Relaxed structures from a DFT study of interstitial Cr in BP (F-43m)

They can include metastable forms and reference structures, such as a clean host or a free molecule. Learned potentials proposed many of the starting structures, and made any amorphous part.

A periodic cell (B64CrP64), relaxed in r2SCAN:
129
Lattice="-9.0723 0 9.0723 0 9.0723 9.0723 -9.0723 9.0723 0" pbc="T T T"
B 0 0.002 0
B -2.268 2.269 0.001
B -4.522 4.523 0.014
B -6.818 6.818 0.013
B -2.265 0.003 2.265
B -4.537 2.271 2.268
B -0.004 2.266 2.265
B -6.803 4.538 2.266
B -2.272 4.537 2.269
B -9.07 6.804 2.268
B -4.539 6.802 2.267
B -6.804 9.071 2.268
P -3.403 3.403 3.404
P -5.671 5.67 3.404
P -7.939 7.939 3.403
P -10.207 10.207 3.404
B -4.521 0.016 4.519
B -6.802 2.27 4.537
B -2.269 2.27 4.536
B -9.071 4.538 4.537
B -4.537 4.537 4.537
B -0.017 4.523 4.519
B -11.325 6.819 4.519
B -6.805 6.805 4.536
B -2.27 6.803 4.537
B -9.072 9.073 4.536
B -4.537 9.071 4.537
B -6.818 11.326 4.52
P -5.67 3.404 5.672
P -7.938 5.671 5.671
P -3.404 5.669 5.672
P -10.202 7.943 5.665
P -5.671 7.937 5.671
P -12.47 10.211 5.665
P -7.942 10.203 5.665
P -10.21 12.47 5.665
B -6.822 0.018 6.819
B -9.072 2.27 6.806
B -4.537 2.267 6.803
B -11.323 4.522 6.819
B -6.805 4.537 6.806
B -2.267 4.537 6.802
B -13.569 6.844 6.837
B -9.074 6.805 6.803
B -4.537 6.805 6.805
B -0.018 6.82 6.818
B -11.338 9.076 6.798
B -6.805 9.074 6.803
B -2.269 9.073 6.806
B -9.076 11.337 6.798
B -4.521 11.326 6.818
B -6.845 13.569 6.839
P -7.937 3.403 7.94
P -10.202 5.669 7.943
P -5.67 5.67 7.939
P -12.463 7.95 7.949
P -7.938 7.938 7.938
P -3.404 7.938 7.939
P -14.745 10.211 7.943
P -10.206 10.205 7.933
P -5.668 10.203 7.941
P -12.475 12.474 7.937
P -7.949 12.461 7.948
P -10.211 14.744 7.944
B -6.805 2.267 9.072
B -9.074 4.536 9.071
B -4.537 4.536 9.072
B -11.337 6.802 9.076
B -6.804 6.804 9.073
B -2.267 6.805 9.071
B -13.612 9.077 9.076
B -9.072 9.073 9.07
B -4.536 9.075 9.071
B -11.34 11.34 9.07
B -6.801 11.337 9.077
B -9.076 13.609 9.075
P -10.209 3.404 10.207
P -12.47 5.668 10.209
P -7.944 5.666 10.2
P -14.745 7.943 10.209
P -10.204 7.937 10.205
P -5.664 7.942 10.2
P -17.01 10.206 10.208
P -12.476 10.209 10.206
P -7.935 10.204 10.207
P -3.403 10.208 10.207
P -14.747 12.47 10.201
P -10.21 12.476 10.207
P -5.667 12.471 10.209
P -12.469 14.746 10.199
P -7.944 14.744 10.209
P -10.205 17.01 10.206
B -6.822 4.52 11.325
B -9.076 6.799 11.336
B -4.519 6.819 11.324
B -11.342 9.071 11.338
B -6.796 9.075 11.336
B -13.615 11.337 11.336
B -9.07 11.342 11.337
B -11.338 13.615 11.337
P -14.74 14.74 12.384
P -10.214 5.668 12.468
P -12.476 7.937 12.472
P -7.952 7.952 12.46
P -14.745 10.2 12.47
P -10.206 10.206 12.47
P -5.667 10.213 12.469
P -17.016 12.469 12.471
P -12.46 12.458 12.461
P -7.937 12.475 12.473
P -10.2 14.745 12.469
P -12.469 17.015 12.469
B -6.843 6.844 13.569
B -9.078 9.078 13.612
B -11.334 11.334 13.612
B -13.568 13.571 13.562
P -10.214 7.944 14.744
P -12.47 10.201 14.744
P -7.944 10.213 14.744
P -14.743 12.39 14.742
P -10.2 12.47 14.744
P -17.1 14.741 14.743
Cr -14.742 14.746 14.734
P -12.386 14.742 14.74
P -14.743 17.102 14.742
P -10.207 10.208 17.012
P -12.472 12.473 17.012
P -17.014 17.012 17.013
P -14.744 14.741 17.092

A periodic cell (B64CrP64, charge -1, net moment 1 μB), relaxed in r2SCAN:
129
Lattice="-9.0723 0 9.0723 0 9.0723 9.0723 -9.0723 9.0723 0" pbc="T T T"
B 0.001 -0.001 -0.001
B -2.27 2.27 -0.001
B -4.527 4.528 0.012
B -6.813 6.814 0.012
B -2.271 -0.001 2.27
B -4.538 2.269 2.269
B -6.804 4.537 2.268
B -2.268 4.538 2.268
B -9.073 6.804 2.268
B -6.803 9.073 2.268
P -3.401 3.401 3.402
P -5.67 5.67 3.402
P -7.94 7.939 3.401
P -10.207 10.207 3.401
B -4.526 0.013 4.526
B -6.805 2.267 4.536
B -9.075 4.537 4.536
B -4.535 4.537 4.537
B -0.012 4.526 4.524
B -11.33 6.816 4.525
B -6.805 6.806 4.536
B -9.074 9.073 4.538
B -11.34 11.341 4.539
B -6.815 11.328 4.524
P -5.671 3.402 5.669
P -7.939 5.67 5.669
P -3.401 5.671 5.67
P -10.204 7.942 5.669
P -5.669 7.939 5.67
P -12.47 10.209 5.669
P -7.943 10.203 5.668
P -10.209 12.47 5.669
B -6.815 0.011 6.815
B -9.072 2.269 6.803
B -4.537 2.269 6.804
B -11.33 4.525 6.817
B -6.806 4.537 6.804
B -2.267 4.538 6.804
B -9.073 6.804 6.805
B -4.535 6.806 6.805
B -0.01 6.816 6.816
B -11.336 9.078 6.804
B -6.804 9.074 6.804
B -9.078 11.335 6.804
B -4.526 11.33 6.816
B -6.855 13.564 6.849
B -13.563 6.849 6.852
P -7.939 3.401 7.938
P -10.204 5.668 7.943
P -5.671 5.671 7.937
P -12.464 7.947 7.946
P -7.939 7.939 7.938
P -3.401 7.939 7.94
P -14.744 10.208 7.942
P -10.206 10.205 7.938
P -5.668 10.204 7.943
P -12.474 12.474 7.938
P -7.948 12.462 7.947
P -10.208 14.744 7.942
B -6.802 2.27 9.071
B -9.072 4.539 9.072
B -4.537 4.538 9.072
B -11.338 6.804 9.076
B -6.805 6.806 9.073
B -13.61 9.076 9.075
B -9.073 9.073 9.073
B -4.539 9.072 9.073
B -11.34 11.341 9.073
B -6.804 11.338 9.077
B -9.075 13.611 9.075
B -11.341 15.875 9.073
P -10.205 3.401 10.206
P -12.47 5.668 10.209
P -7.943 5.669 10.204
P -14.744 7.942 10.209
P -10.207 7.937 10.205
P -5.67 7.942 10.205
P -17.01 10.207 10.205
P -12.474 10.203 10.204
P -7.938 10.207 10.205
P -3.403 10.206 10.206
P -14.743 12.47 10.204
P -10.204 12.474 10.205
P -5.668 12.47 10.209
P -12.47 14.743 10.204
P -7.942 14.744 10.21
P -10.208 17.011 10.206
B -9.07 2.271 11.342
B -6.814 4.527 11.328
B -13.608 6.805 11.34
B -9.078 6.805 11.335
B -4.528 6.814 11.328
B -11.339 9.074 11.34
B -6.806 9.078 11.337
B -13.608 11.336 11.334
B -9.073 11.34 11.341
B -11.335 13.61 11.335
P -14.742 14.74 12.403
P -10.208 5.668 12.469
P -12.473 7.938 12.474
P -7.948 7.945 12.465
P -14.744 10.203 12.468
P -10.205 10.204 12.476
P -5.669 10.208 12.469
P -17.008 12.476 12.474
P -12.463 12.463 12.464
P -7.939 12.474 12.474
P -10.204 14.744 12.47
P -12.477 17.009 12.474
B -11.338 6.806 13.609
B -6.849 6.852 13.565
B -13.608 9.075 13.608
B -9.074 9.075 13.61
B -11.335 11.336 13.61
B -13.562 13.56 13.566
P -10.207 7.942 14.745
P -12.469 10.204 14.745
P -7.942 10.207 14.745
P -14.742 12.398 14.741
P -10.204 12.469 14.745
P -17.087 14.739 14.745
Cr -14.742 14.739 14.743
P -12.398 14.74 14.743
P -14.743 17.085 14.741
B -11.34 9.073 15.875
P -10.206 10.206 17.012
P -12.477 12.475 17.012
P -17.009 17.009 17.012
P -14.742 14.741 17.082

A periodic cell (B64CrP64, charge +1, net moment 1 μB), relaxed in r2SCAN:
129
Lattice="-9.0723 0 9.0723 0 9.0723 9.0723 -9.0723 9.0723 0" pbc="T T T"
B -4.525 4.522 0.008
B -6.821 6.817 0.01
B -2.262 0.008 2.26
B -4.534 2.272 2.263
B -6.804 4.537 2.268
B -2.269 4.533 2.268
B -9.07 6.808 2.266
B -4.538 6.802 2.268
B -6.808 9.071 2.269
P -3.401 3.401 3.401
P -5.67 5.668 3.402
P -7.938 7.938 3.405
P -10.203 10.209 3.4
B -4.509 0.031 4.509
B -6.803 2.27 4.536
B -2.264 2.271 4.533
B -9.07 4.538 4.536
B -4.535 4.535 4.535
B -0.01 4.521 4.524
B -11.312 6.83 4.51
B -6.803 6.804 4.536
B -2.269 6.803 4.537
B -9.07 9.077 4.535
B -4.537 9.07 4.537
B -6.819 11.33 4.523
P -5.669 3.403 5.669
P -7.937 5.67 5.67
P -3.402 5.668 5.67
P -10.196 7.947 5.668
P -5.67 7.937 5.671
P -12.465 10.217 5.668
P -7.943 10.201 5.672
P -10.211 12.469 5.671
B -6.822 0.026 6.821
B -9.072 2.271 6.805
B -4.536 2.269 6.803
B -11.317 4.52 6.82
B -6.804 4.536 6.803
B -2.269 4.536 6.805
B -9.071 6.804 6.803
B -4.535 6.803 6.803
B -0.012 6.818 6.82
B -13.553 6.863 6.799
B -11.342 9.071 6.799
B -6.804 9.071 6.804
B -2.27 9.073 6.807
B -9.088 11.325 6.803
B -4.524 11.331 6.818
B -6.88 13.533 6.879
P -7.938 3.403 7.937
P -10.199 5.669 7.944
P -5.67 5.67 7.936
P -7.938 7.937 7.939
P -3.403 7.938 7.937
P -14.744 10.215 7.945
P -10.214 10.197 7.943
P -5.672 10.202 7.943
P -12.475 12.473 7.939
P -10.213 14.742 7.945
P -12.465 7.947 7.961
P -7.979 12.432 7.979
B -9.074 0.005 9.072
B -11.339 2.269 9.07
B -6.807 2.269 9.072
B -9.072 4.535 9.071
B -4.536 4.538 9.071
B -11.335 6.796 9.079
B -6.802 6.804 9.071
B -2.265 6.808 9.07
B -13.617 9.077 9.078
B -9.074 9.067 9.074
B -4.533 9.077 9.069
B -11.345 11.338 9.075
B -6.804 11.325 9.087
B -9.086 13.61 9.086
P -10.207 3.402 10.204
P -12.473 5.668 10.21
P -7.944 5.669 10.197
P -14.745 7.94 10.212
P -10.207 7.936 10.209
P -5.668 7.948 10.195
P -17.01 10.206 10.206
P -12.477 10.204 10.209
P -7.943 10.197 10.215
P -3.401 10.21 10.203
P -14.743 12.468 10.197
P -10.212 12.469 10.213
P -5.672 12.47 10.21
P -12.465 14.745 10.196
P -7.944 14.742 10.213
P -10.203 17.012 10.204
B -9.073 2.269 11.336
B -6.822 4.518 11.315
B -9.078 6.794 11.336
B -4.511 6.83 11.31
B -11.342 9.07 11.341
B -6.798 9.07 11.342
B -13.617 11.334 11.337
B -9.073 11.339 11.345
B -11.338 13.615 11.338
P -14.731 14.743 12.356
P -10.212 5.668 12.473
P -12.475 7.936 12.473
P -7.96 7.947 12.465
P -14.744 10.199 12.473
P -10.208 10.204 12.475
P -5.668 10.217 12.464
P -17.012 12.472 12.469
P -12.461 12.451 12.461
P -7.937 12.474 12.474
P -10.196 14.745 12.466
P -12.463 17.022 12.462
B -13.551 13.609 13.546
B -6.802 6.86 13.555
B -9.078 9.077 13.617
B -11.336 11.334 13.615
P -10.212 7.941 14.744
P -12.472 10.201 14.743
P -7.944 10.216 14.743
P -10.199 12.469 14.742
Cr -14.741 14.75 14.734
P -12.36 14.748 14.733
P -14.734 17.131 14.738
P -14.776 12.403 14.774
P -17.085 14.707 14.78
P -10.207 10.208 17.008
P -12.47 12.474 17.01
P -17.013 17.017 17.013
P -14.78 14.709 17.082

A periodic cell (B27CrP27, charge +2, net moment 2 μB), relaxed in HSE06:
55
Lattice="-6.8043 0 6.8043 0 6.8043 6.8043 -6.8043 6.8043 0" pbc="T T T"
B -2.263 2.263 0.034
B -4.563 4.559 0.034
B -6.815 6.814 0.028
B -2.263 0.022 2.271
B -4.545 2.279 2.294
B -0.025 2.262 2.271
B -2.281 4.543 2.294
B -6.8 4.561 2.271
B -4.563 6.8 2.271
P -3.413 3.411 3.415
P -5.679 5.678 3.417
P -7.951 7.949 3.417
B -6.815 6.814 4.543
B -4.565 0.022 4.578
B -6.802 2.26 4.579
B -2.281 2.28 4.554
B -4.545 4.543 4.554
B -9.017 4.608 4.597
B -0.023 4.562 4.579
B -2.261 6.8 4.579
B -4.613 9.018 4.598
P -5.682 3.416 5.679
P -7.918 5.711 5.715
P -3.417 5.679 5.679
P -10.214 7.948 5.679
P -5.713 7.916 5.715
P -7.948 10.211 5.679
B -4.569 2.256 6.797
B -6.813 4.533 6.829
B -2.256 4.566 6.797
B -9.097 6.816 6.829
B -4.534 6.811 6.828
B -6.818 9.094 6.829
P -10.218 10.216 7.818
P -5.701 5.7 7.936
P -12.486 7.947 7.949
P -7.93 7.927 7.937
P -7.949 12.483 7.948
P -7.952 3.416 7.955
P -10.212 5.676 7.955
P -3.418 7.951 7.955
P -5.678 10.211 7.955
B -4.572 4.564 9.013
B -9.058 9.064 9.014
B -6.815 6.813 9.11
P -7.95 5.677 10.218
P -10.233 7.852 10.245
P -5.68 7.95 10.218
P -12.58 10.201 10.242
Cr -10.216 10.216 10.206
P -7.853 10.23 10.241
P -10.203 12.578 10.243
P -7.945 7.944 12.495
P -12.489 12.487 12.495
P -10.217 10.215 12.571

A periodic cell (B27CrP27, charge +1, net moment 1 μB), relaxed in HSE06:
55
Lattice="-6.8043 0 6.8043 0 6.8043 6.8043 -6.8043 6.8043 0" pbc="T T T"
B -0.011 0.009 0.01
B -2.269 2.27 0.021
B -4.557 4.553 0.022
B -2.256 0.023 2.274
B -4.543 2.281 2.289
B -0.025 2.255 2.274
B -2.283 4.541 2.289
B -6.801 4.568 2.274
B -4.57 6.8 2.275
P -3.413 3.411 3.418
P -5.685 5.684 3.418
P -7.944 7.943 3.418
B -4.558 0.022 4.564
B -6.803 2.267 4.565
B -2.279 2.277 4.555
B -4.547 4.546 4.555
B -9.01 4.618 4.591
B -0.023 4.555 4.565
B -6.816 6.813 4.565
B -2.268 6.801 4.564
B -4.622 9.008 4.594
P -5.683 3.412 5.681
P -7.925 5.702 5.729
P -3.413 5.681 5.68
P -10.217 7.946 5.68
P -5.707 7.924 5.73
P -7.947 10.214 5.681
B -4.568 2.257 6.801
B -6.807 4.534 6.839
B -2.258 4.565 6.801
B -9.095 6.821 6.838
B -4.535 6.805 6.838
B -6.824 9.092 6.84
P -10.217 10.216 7.825
P -12.491 7.943 7.944
P -7.944 12.489 7.944
P -7.951 3.407 7.954
P -10.221 5.677 7.954
P -5.686 5.686 7.954
P -7.944 7.94 7.954
P -3.409 7.949 7.953
P -5.679 10.219 7.954
B -4.562 4.555 9.042
B -9.066 9.074 9.042
B -6.815 6.813 9.108
P -7.952 5.675 10.218
P -10.256 7.858 10.244
P -5.678 7.951 10.218
P -12.575 10.18 10.24
Cr -10.217 10.215 10.185
P -7.858 10.25 10.239
P -10.179 12.574 10.242
P -7.951 7.95 12.479
P -10.218 10.214 12.539
P -12.484 12.481 12.479

A periodic cell (B27CrP27, charge -1, net moment 1 μB), relaxed in HSE06:
55
Lattice="-6.8043 0 6.8043 0 6.8043 6.8043 -6.8043 6.8043 0" pbc="T T T"
B -2.268 2.266 0.007
B -4.535 4.535 0.007
B -6.804 6.802 0.002
B -2.259 0.007 2.264
B -4.537 2.265 2.273
B -0.008 2.258 2.264
B -6.796 4.543 2.264
B -2.267 4.535 2.273
B -4.545 6.794 2.264
P -3.402 3.401 3.4
P -5.674 5.673 3.395
P -7.934 7.932 3.394
B -6.797 2.265 4.549
B -4.538 4.535 4.542
B -11.339 6.809 4.548
B -6.804 6.803 4.543
B -2.268 6.796 4.549
B -9.071 9.069 4.541
B -6.811 11.34 4.55
B -9.026 4.577 4.607
B -4.582 9.027 4.608
P -5.669 3.398 5.673
P -7.928 5.678 5.675
P -3.4 5.667 5.671
P -10.209 7.938 5.672
P -5.68 7.926 5.676
P -7.94 10.207 5.673
B -4.537 2.265 6.803
B -6.802 4.535 6.811
B -2.267 4.536 6.803
B -9.073 6.806 6.813
B -4.535 6.799 6.813
B -6.806 9.07 6.811
P -7.938 3.396 7.93
P -10.211 5.669 7.931
P -5.671 5.667 7.937
P -12.472 7.939 7.932
P -7.938 7.938 7.937
P -3.398 7.936 7.931
P -10.206 10.204 7.882
P -5.669 10.208 7.93
P -7.941 12.47 7.933
B -9.044 9.031 9.05
B -4.566 4.574 9.051
B -6.804 6.802 9.078
P -7.937 5.671 10.211
P -10.217 7.868 10.199
P -5.671 7.934 10.21
P -12.545 10.192 10.205
Cr -10.206 10.204 10.199
P -7.867 10.218 10.205
P -10.196 12.54 10.198
P -7.944 7.942 12.468
P -10.206 10.204 12.525
P -12.468 12.467 12.467

A periodic cell (B27CrP27, charge -2, net moment 2 μB), relaxed in HSE06:
55
Lattice="-6.8043 0 6.8043 0 6.8043 6.8043 -6.8043 6.8043 0" pbc="T T T"
B -2.27 2.27 0.007
B -4.534 4.531 0.007
B -6.804 6.803 0.001
B -4.537 2.266 2.272
B -6.803 4.537 2.274
B -2.268 4.534 2.272
B -9.067 6.807 2.273
B -4.542 6.798 2.273
B -6.806 9.067 2.274
P -3.402 3.4 3.403
P -5.678 5.674 3.397
P -7.931 7.93 3.397
B -6.803 2.273 4.542
B -4.54 4.538 4.544
B -11.335 6.804 4.543
B -6.804 6.802 4.549
B -2.273 6.8 4.542
B -9.069 9.067 4.544
B -6.805 11.332 4.541
B -9.024 4.588 4.617
B -4.581 9.018 4.619
P -5.673 3.398 5.673
P -7.933 5.673 5.67
P -3.399 5.671 5.672
P -10.208 7.934 5.673
P -5.675 7.933 5.67
P -7.935 10.207 5.673
B -6.803 4.541 6.813
B -9.065 6.803 6.813
B -4.543 6.801 6.812
B -11.341 9.07 6.806
B -6.805 9.064 6.813
B -9.071 11.339 6.806
P -7.934 3.396 7.931
P -10.211 5.672 7.932
P -5.668 5.666 7.936
P -12.473 7.939 7.936
P -7.94 7.939 7.937
P -3.397 7.933 7.931
P -10.206 10.204 7.886
P -5.675 10.209 7.931
P -7.94 12.47 7.936
B -4.578 4.584 9.043
B -9.034 9.019 9.042
B -6.804 6.803 9.074
P -7.937 5.67 10.211
P -10.214 7.887 10.193
P -5.671 7.935 10.211
P -12.519 10.198 10.193
Cr -10.206 10.205 10.202
P -7.894 10.213 10.195
P -10.197 12.522 10.194
P -7.946 7.945 12.464
P -10.207 10.204 12.518
P -12.467 12.464 12.464

A periodic cell (B27CrP27, charge +3, net moment 3 μB), relaxed in HSE06 with forces of up to 0.12 eV/Å left:
55
Lattice="-6.8043 0 6.8043 0 6.8043 6.8043 -6.8043 6.8043 0" pbc="T T T"
B -2.244 2.242 0.027
B -4.56 4.559 0.027
B -6.804 6.802 0.015
B -2.25 0.015 2.255
B -0.016 2.246 2.255
B -4.534 2.27 2.279
B -2.27 4.531 2.279
B -6.788 4.554 2.255
B -4.554 6.786 2.255
P -3.402 3.4 3.4
P -5.666 5.665 3.405
P -7.942 7.94 3.405
B -2.271 2.271 4.537
B -4.533 4.53 4.537
B -6.804 6.802 4.519
B -4.563 0.019 4.569
B -6.785 2.24 4.569
B -9.015 4.591 4.586
B -0.02 4.56 4.569
B -2.242 6.781 4.569
B -4.593 9.014 4.586
P -5.664 3.406 5.665
P -7.905 5.7 5.694
P -3.409 5.662 5.665
P -10.199 7.943 5.665
P -5.703 7.905 5.694
P -7.944 10.199 5.665
B -4.558 2.244 6.795
B -6.807 4.515 6.804
B -2.247 4.556 6.795
B -9.091 6.8 6.804
B -4.518 6.805 6.804
B -6.801 9.09 6.804
P -10.206 10.204 7.832
P -7.94 3.407 7.943
P -10.198 5.666 7.943
P -5.702 5.699 7.897
P -12.478 7.933 7.938
P -7.906 7.906 7.897
P -3.41 7.939 7.943
P -5.669 10.198 7.943
P -7.935 12.477 7.938
B -4.595 4.592 9.005
B -9.013 9.013 9.005
B -6.804 6.802 9.09
P -7.94 5.666 10.197
P -10.196 7.826 10.211
P -5.668 7.939 10.197
P -12.582 10.215 10.21
Cr -10.206 10.205 10.223
P -7.831 10.194 10.21
P -10.217 12.583 10.211
P -7.931 7.929 12.484
P -12.482 12.481 12.484
P -10.206 10.205 12.595

A periodic cell (B27CrP27, charge +2, net moment 4 μB), relaxed in HSE06 with forces of up to 0.13 eV/Å left:
55
Lattice="-6.8043 0 6.8043 0 6.8043 6.8043 -6.8043 6.8043 0" pbc="T T T"
B -6.815 6.813 0.023
B -2.259 2.259 0.053
B -4.567 4.564 0.053
B -2.263 0.029 2.272
B -4.548 2.28 2.295
B -0.017 2.259 2.273
B -2.277 4.542 2.295
B -6.809 4.564 2.273
B -4.563 6.793 2.272
P -3.413 3.411 3.414
P -5.684 5.677 3.415
P -7.946 7.95 3.416
B -2.278 2.28 4.549
B -4.548 4.542 4.549
B -6.815 6.813 4.546
B -4.568 0.031 4.576
B -6.807 2.259 4.576
B -9.037 4.607 4.632
B -0.019 4.563 4.577
B -2.258 6.792 4.576
B -4.593 9.02 4.632
P -5.682 3.415 5.675
P -7.92 5.706 5.71
P -3.419 5.675 5.675
P -5.71 7.92 5.71
P -10.211 7.951 5.675
P -7.948 10.212 5.676
B -4.565 2.259 6.795
B -6.814 4.534 6.822
B -2.261 4.564 6.795
B -9.099 6.811 6.821
B -4.531 6.816 6.821
B -6.816 9.093 6.822
P -10.217 10.215 7.831
P -5.707 5.708 7.918
P -12.483 7.943 7.947
P -7.923 7.918 7.918
P -7.952 12.488 7.947
P -7.944 3.416 7.96
P -10.21 5.677 7.96
P -3.42 7.95 7.96
P -5.686 10.211 7.96
B -4.589 4.604 9.006
B -9.041 9.022 9.006
B -6.815 6.813 9.098
P -7.945 5.676 10.215
P -10.214 7.839 10.224
P -5.685 7.951 10.215
P -12.574 10.217 10.226
Cr -10.217 10.216 10.236
P -7.861 10.214 10.226
P -10.22 12.592 10.224
P -7.951 7.944 12.496
P -12.483 12.487 12.496
P -10.217 10.216 12.618

A periodic cell (B27CrP27, net moment 2 μB), relaxed in HSE06:
55
Lattice="-6.8043 0 6.8043 0 6.8043 6.8043 -6.8043 6.8043 0" pbc="T T T"
B -2.265 2.268 0.003
B -2.249 0.013 2.262
B -0.012 2.25 2.262
B -4.535 2.268 2.274
B -2.269 4.533 2.274
B -6.792 4.551 2.262
B -4.555 6.788 2.262
P -3.402 3.401 3.401
P -5.676 5.673 3.401
P -7.932 7.931 3.401
B -4.541 0.007 4.544
B -6.794 2.261 4.549
B -4.538 4.534 4.541
B -0.01 4.54 4.55
B -2.262 6.794 4.544
B -9.071 9.07 4.54
B -8.993 4.613 4.594
B -6.804 6.802 4.553
B -4.615 8.992 4.594
P -5.673 3.401 5.668
P -7.919 5.691 5.706
P -3.399 5.669 5.664
P -10.209 7.936 5.665
P -5.69 7.913 5.707
P -7.936 10.204 5.668
B -4.55 2.255 6.788
B -6.796 4.532 6.822
B -2.255 4.546 6.788
B -9.082 6.812 6.823
B -4.526 6.792 6.823
B 0 6.802 6.803
B -6.812 9.073 6.822
B -4.539 11.337 6.807
P -10.206 10.205 7.829
P -7.939 3.397 7.934
P -10.211 5.665 7.935
P -5.669 5.67 7.943
P -12.476 7.936 7.929
P -7.939 7.935 7.943
P -3.398 7.94 7.935
P -5.669 10.207 7.934
P -7.937 12.473 7.93
B -4.549 4.55 9.034
B -9.059 9.055 9.033
B -6.804 6.802 9.083
P -7.938 5.668 10.205
P -10.239 7.856 10.216
P -5.67 7.937 10.205
P -12.559 10.171 10.228
Cr -10.206 10.204 10.2
P -7.854 10.239 10.228
P -10.173 12.552 10.216
P -7.942 7.941 12.464
P -10.206 10.204 12.503
P -12.47 12.469 12.464

A periodic cell (B27CrP27), relaxed in HSE06 with forces of up to 0.16 eV/Å left:
55
Lattice="-6.8043 0 6.8043 0 6.8043 6.8043 -6.8043 6.8043 0" pbc="T T T"
B -2.256 2.254 0.018
B -4.548 4.546 0.018
B -4.534 2.268 2.276
B -2.269 4.533 2.275
B -6.796 4.551 2.262
B -9.053 6.814 2.261
B -4.555 6.792 2.261
B -6.812 9.053 2.262
P -3.402 3.401 3.403
P -5.673 5.67 3.396
P -7.935 7.935 3.396
B -6.798 2.262 4.548
B -4.537 4.535 4.541
B -11.345 6.81 4.549
B -6.804 6.802 4.54
B -2.263 6.795 4.549
B -9.072 9.07 4.541
B -6.81 11.343 4.549
B -9.03 4.577 4.588
B -4.579 9.028 4.589
P -5.673 3.398 5.668
P -7.92 5.684 5.691
P -3.401 5.67 5.668
P -10.207 7.935 5.668
P -5.688 7.921 5.691
P -7.936 10.207 5.668
B -4.549 2.254 6.793
B -6.801 4.527 6.819
B -2.255 4.547 6.792
B -9.078 6.806 6.818
B -4.53 6.799 6.818
B 0 6.802 6.802
B -6.808 9.078 6.819
P -10.206 10.205 7.84
P -7.936 3.394 7.939
P -10.212 5.67 7.94
P -5.672 5.669 7.939
P -12.477 7.934 7.928
P -7.936 7.936 7.939
P -3.396 7.935 7.94
P -5.672 10.211 7.94
P -7.936 12.475 7.929
B -4.552 4.558 9.04
B -9.057 9.047 9.04
B -6.804 6.802 9.088
P -7.938 5.668 10.208
P -10.23 7.856 10.204
P -5.67 7.937 10.208
P -12.55 10.182 10.205
Cr -10.206 10.204 10.179
P -7.863 10.228 10.205
P -10.182 12.553 10.204
P -7.942 7.94 12.468
P -12.471 12.47 12.468
P -10.206 10.204 12.564

A periodic cell (B27CrP27, charge +1, net moment 3 μB), relaxed in HSE06:
55
Lattice="-6.8043 0 6.8043 0 6.8043 6.8043 -6.8043 6.8043 0" pbc="T T T"
B -2.266 2.272 0.035
B -4.56 4.551 0.035
B -6.815 6.813 0.025
B -2.267 0.028 2.275
B -4.548 2.28 2.293
B -0.017 2.267 2.275
B -2.278 4.543 2.293
B -6.808 4.556 2.274
B -4.559 6.794 2.274
P -3.413 3.411 3.415
P -5.684 5.676 3.413
P -7.947 7.951 3.413
B -6.815 6.813 4.549
B -4.559 0.024 4.572
B -6.805 2.266 4.579
B -2.278 2.28 4.554
B -4.548 4.543 4.554
B -9.022 4.614 4.612
B -2.267 6.798 4.572
B -4.607 9.01 4.613
B -6.825 11.36 4.579
P -5.683 3.414 5.683
P -7.926 5.707 5.708
P -3.414 5.677 5.679
P -10.216 7.95 5.679
P -5.706 7.919 5.708
P -7.947 10.213 5.683
B -4.564 2.262 6.798
B -6.813 4.544 6.828
B -2.262 4.56 6.798
B -9.095 6.816 6.83
B -4.535 6.811 6.829
B -6.818 9.083 6.829
P -10.218 10.216 7.829
P -5.695 5.698 7.938
P -12.482 7.946 7.949
P -7.936 7.929 7.939
P -7.952 12.485 7.949
P -7.947 3.415 7.954
P -10.215 5.672 7.953
P -3.415 7.954 7.953
P -5.683 10.212 7.954
B -4.567 4.576 9.011
B -9.064 9.052 9.013
B -6.815 6.813 9.103
P -7.946 5.676 10.22
P -10.227 7.855 10.228
P -5.683 7.95 10.22
P -12.568 10.205 10.245
Cr -10.217 10.215 10.216
P -7.863 10.228 10.245
P -10.209 12.575 10.227
P -7.951 7.946 12.492
P -12.483 12.485 12.492
P -10.218 10.215 12.562

A periodic cell (B27CrP27, charge +2, net moment 2 μB), relaxed in DD-RSH-CAM with forces of up to 0.14 eV/Å left:
55
Lattice="-6.8043 0 6.8043 0 6.8043 6.8043 -6.8043 6.8043 0" pbc="T T T"
B -2.262 2.262 0.036
B -4.564 4.56 0.036
B -6.815 6.814 0.03
B -2.263 0.023 2.272
B -4.545 2.279 2.294
B -0.026 2.262 2.272
B -2.281 4.543 2.294
B -6.8 4.561 2.271
B -4.563 6.799 2.272
P -3.413 3.411 3.415
P -5.679 5.677 3.417
P -7.951 7.949 3.417
B -6.815 6.814 4.543
B -4.567 0.023 4.58
B -6.801 2.259 4.581
B -2.281 2.28 4.553
B -4.544 4.543 4.554
B -9.013 4.612 4.603
B -0.024 4.564 4.581
B -2.259 6.799 4.58
B -4.617 9.014 4.604
P -5.682 3.416 5.679
P -7.916 5.714 5.716
P -3.417 5.678 5.679
P -10.213 7.948 5.678
P -5.715 7.914 5.716
P -7.948 10.211 5.679
B -4.571 2.255 6.795
B -6.813 4.532 6.829
B -2.255 4.567 6.795
B -9.097 6.816 6.829
B -4.533 6.811 6.828
B -6.817 9.094 6.829
P -10.218 10.216 7.812
P -5.703 5.703 7.932
P -12.485 7.948 7.949
P -7.928 7.925 7.933
P -7.949 12.483 7.949
P -7.952 3.416 7.955
P -10.212 5.676 7.955
P -3.418 7.95 7.955
P -5.679 10.21 7.955
B -4.576 4.568 9.008
B -9.054 9.06 9.01
B -6.815 6.813 9.109
P -7.95 5.677 10.217
P -10.23 7.849 10.244
P -5.68 7.95 10.216
P -12.582 10.204 10.241
Cr -10.216 10.215 10.203
P -7.851 10.227 10.241
P -10.206 12.58 10.242
P -7.945 7.944 12.496
P -12.489 12.487 12.496
P -10.217 10.215 12.572
